With LDA, we obtain for ordered Ga₀.₅Al₀.₅P₀.₂₅Sb₀.₂₅As₀.₅ (Fmm2, orthorhombic) an E_form of -0.35 eV/atom.
Calculations on BaKO₆V₂ (Fm3̄m, cubic) with WC yield an electronic density of states near the Fermi level (within about 0.2 eV) of 0.221 states/eV per atom.
With PET-MAD-S 1.6 (machine-learned potential), we obtain for Rh₆VW (P4/mmm, tetragonal) a bulk elastic modulus of 249 GPa.
With HSE06, we obtain for ordered SnYCuAs₁.₅P₀.₅ (Cm, monoclinic) an E_form of -0.70 eV/atom.
With PBEsol, we obtain for AuCuHgSiS4 (I-4) (remark: doubtful: the gap is so narrow that the bands may be crossed or inverted) a calculated lowest direct band-gap energy E_dir of 0.088 eV.
With HSE06, we obtain for Ba₅MgS₆ (C2/m, monoclinic) a calculated lowest direct band-gap energy E_dir of 3.299 eV.
When unstrained MgMoN2 (P63/mmc) is measured, the volume is 9.68 Å³/atom (298 K, diffraction). Calculations on layered hexagonal MgMoN₂ (-1% uniaxial strain along [0001]) with PBEsol yield a cell volume per atom of 9.5 Å3/atom.
With HISS, we obtain for FeSbV (P6₃/mmc, hexagonal) (-3% uniaxial strain along [1-100]) an electronic density of states near the Fermi level (within about 0.2 eV) of 0.385 states/eV per atom.
Calculations on InAl3AsBi3 (Amm2) with r²SCAN+D3(BJ) yield a calculated band gap of 0.00 eV.
With rVV10, we obtain for Hf₂Se₄TaTe₂ (P3m1, trigonal) a minimum optical phonon frequency ω_min at the Γ point (imaginary modes negative) of 17.96 cm-1.
With LDA, we obtain for Ti5Mo3 (P4/mmm) a cell volume per atom of 15.3 Å3/atom.
Calculations on La₂PdTe (R3̄m, rhombohedral) with PBEsol yield an elastic stiffness coefficient c13 of 48.30 GPa, an elastic stiffness coefficient c33 of 101.2 GPa, an elastic stiffness coefficient c44 of 22.84 GPa, a Poisson's ratio (Hill) of 0.337, a polycrystalline P-wave velocity of 3.554 km/s and a polycrystalline shear wave velocity of 1.761 km/s.
Calculations on CoSiSn (F4̄3m, cubic) with r²SCAN (remark: doubtful: two programs disagree under PBEsol) yield a bulk resistivity at room temperature of 13.8 uOhm cm.
Calculations on Al₃As₂Sb (Imm2, orthorhombic) with HSE06 yield a calculated lowest direct band-gap energy E_dir of 1.730 eV.
Calculations on LuTaO₄ (lutetium orthotantalate) (P2/c, monoclinic) with BEEF-vdW yield a minimum optical phonon frequency ω_min at the Γ point (imaginary modes negative) of 81.43 cm-1.
Calculations on Ba2Al2Se5 (P-3m1) with rVV10 yield an elastic stiffness coefficient c33 of 79.64 GPa, an elastic stiffness coefficient c44 of 25.49 GPa and a Poisson's ratio (Hill) of 0.399.
With r²SCAN, we obtain for tetragonal lanthanum oxide fluoride (P4/nmm, tetragonal) a total (electronic + ionic) dielectric constant of 14.2.
With PBEsol, we obtain for Ga₅InP₃Sb₃ (P3m1, trigonal) (-3% biaxial strain in the (11-20) plane) a minimum optical phonon frequency ω_min at the Γ point (imaginary modes negative) of 21.10 cm-1.
With r²SCAN, we obtain for ordered Cs₀.₅Rb₀.₅LiTe (P4mm, tetragonal) a cell volume per atom of 34.3 Å3/atom.
With PBEsol, we obtain for AgZn₅ (P4/mmm, tetragonal) (remark: doubtful: two programs disagree under PBEsol) a minimum optical phonon frequency ω_min at the Γ point (imaginary modes negative) of 49.72 cm-1.
Calculations on ordered Si₀.₅Ge₀.₁₂₅Sn₀.₃₇₅ (Cm, monoclinic) with PET-OMat-S (machine-learned potential) (remark: without LO-TO splitting) yield a highest phonon wavenumber at q = 0 (without LO–TO splitting) of 400 cm-1.
With PBEsol, we obtain for FeMn₄ (I4/m, tetragonal) (at 6 GPa) (remark: without LO-TO splitting) a highest phonon wavenumber at q = 0 (without LO–TO splitting) of 310 cm-1.
Calculations on Ir₅Mo (Cmmm, orthorhombic) with HSE06 yield an electronic density of states near the Fermi level (within about 0.2 eV) of 0.490 states/eV per atom, a polycrystalline shear modulus in the Voigt-Reuss-Hill approximation of 241.0 GPa, a modulus of elasticity (Hill average) of 596.9 GPa, a Poisson's ratio (Hill) of 0.238, a polycrystalline P-wave velocity of 5.826 km/s and a polycrystalline shear wave velocity of 3.414 km/s.
Experiment gives AgIn0.5Ga0.5Te2 (alloy, I-42d) a band gap of 1.12 eV (film, 295 K, optical absorption edge). With HISS, we obtain for ordered AgIn₀.₅Ga₀.₅Te₂ (I4̄2m, tetragonal) a calculated lowest direct band-gap energy E_dir of 0.971 eV and a m_h* (harmonic average over directions) of 0.213 m_0.